Computed values

| Formula | Symmetry | System | Method | Remark | Result | experiment |
|---|---|---|---|---|---|---|
| MgZnO2 | Pmc21 | - | DFT-PBEsol | - | conduction-band effective mass 0.27 m₀ | - |
| NbTaRb₂O₆ | P4/mmm | - | r2SCAN+rVV10 | - | computed band-gap energy 1.83 eV | - |
| NbCrS₄ | Cmmm | alternating spin-up and spin-down (001) planes | revPBE | - | average volume per atom 19.5 Å3/atom | - |
| WZ indium(III) phosphide | - | - | WC | - | computed minimum vertical band gap 0.525 eV | InP (P63mc): band gap 1.42 eV (nanostructure, 300 K, photoluminescence) |
| Ba₃SO₆ | - | free-standing 2D crystal | PBE0@PBE | - | computed band-gap energy 5.15 eV | - |
| Ni₆TaHf | P6̄m2 | +2% isotropic strain within the (112̄0) plane | DFT-PBEsol | - | average volume per atom 12.4 Å3/atom | - |
| Al₃GaAs₃Sb | Pmm2 | - | DFT-PBEsol | doubtful | ε∞ (isotropic average) 11.76; n_avg (long-wavelength limit, mean over directions) 3.429 | - |
| SnCN₂H₅Br₃ | Amm2 | lattice parameters set to SnCN₂H₅I₃ values | DFT-PBEsol | - | mean nearest-neighbour (NN) spacing 1.601 Å; mean radius of the first coordination shell around the bromine site 3.098 Å | - |
| Ti₂PbSrO₆ | P4/mmm | lattice parameters set to SrPbSn₂O₆ values | DFT-HSE06 | - | computed band-gap energy 3.06 eV | Pb0.5Sr0.5TiO3 (alloy): optical gap 3.55 eV (film) |
| Pb₃Ge₅ | Pm | - | PET-OMAD-S (machine-learned potential) | - | compression modulus 45 GPa | - |
| ordered Ge₀.₅Si₀.₅O₂ | I4̄m2 | lattice parameters set to ZrSiO₄ values | DFT-PBEsol | doubtful | direction-averaged hole mass mh (harmonic mean) 5.257 m₀ | - |
| Fe₃O₄ (ferroferric oxide) | Fd3̄m | at p = 8 GPa | r2SCAN+rVV10 | - | net spin moment 0.57 μ_B/atom | Fe3O4 (inverse spinel, Fd-3m) at ambient pressure: saturation moment per atom 0.586 μB (low temperature) |